First-principles data

1. MnO(OH) (P2_1): r2SCAN+U volume 8 Å³/atom; vs experiment: MnO(OH) (Pnma): volume = 8.72 Å³/atom (diffraction)
2. V2Fe3Ni9P7 (P-6): r²SCAN volume 11 Å³/atom
3. LiClO4 (I41/amd): r²SCAN volume 12 Å³/atom; vs experiment: LiClO4 (Pnma): volume = 11.91 Å³/atom (173 K, diffraction)
4. Au3AsSe (R3m): r2SCAN+D4 volume 22 Å³/atom
5. CaNp2O6 (C2/c): r²SCAN volume 13 Å³/atom
6. V2PtC (P6_3/mmc): r²SCAN volume 12 Å³/atom
7. V3CN (Fddd): r²SCAN volume 10 Å³/atom
8. YCuAl (Cmcm): r²SCAN volume 18 Å³/atom